First-principles data

When RhCo₃Ni₄Al₈ [P4/mmm] (uniaxial strain ε = +2.4% along [001]) is calculated with r2SCAN meta-GGA, the density of states within about 0.4 eV of the Fermi level is 0.480 states/eV per atom, the energy relative to the unstrained cell is 1.364 meV/atom and the uniaxial stress, positive in tension is 1.784 GPa.
We ran r2SCAN+rVV10 on TiMoSe4 [Pmma] (at 2 GPa) and found that its theoretical band gap is 0.00 eV.
When SeBr [Aea2] is calculated with HSE06@PBE, the theoretical smallest direct gap is 2.175 eV.
When stannite Cu2MnSnS4 [I-42m] is calculated with r2SCAN meta-GGA, the density of states within about 0.2 eV of the Fermi level is 0.030 states/eV per atom, the spin polarisation near the Fermi level is 17.25 % and the largest spin moment on one atom is 4.297 μB. In the lab, it shows an ordered moment of 4.28 μB (for Mn, at 2 K, by neutron diffraction, on a single crystal).
We ran r2SCAN+SOC on a two-dimensional (2D) nanosheet of Sn₂PNCl₂ (remark: doubtful) and found that its electron affinity is 5.00 eV.
When GaAl3B2N6 [P3m1] is calculated with PET-MAD-S 1.6 (machine-learned potential), the formation energy is -1.07 eV per atom.
When GeSiC₂ [P4̄m2] is calculated with DFT (PBE) (remark: without LO-TO splitting), the highest zone-center phonon is 762 cm⁻¹.
When a two-dimensional (2D) nanosheet of Pb₂SSe is calculated with DFT (PBEsol) (remark: doubtful), the electron affinity is 3.17 eV.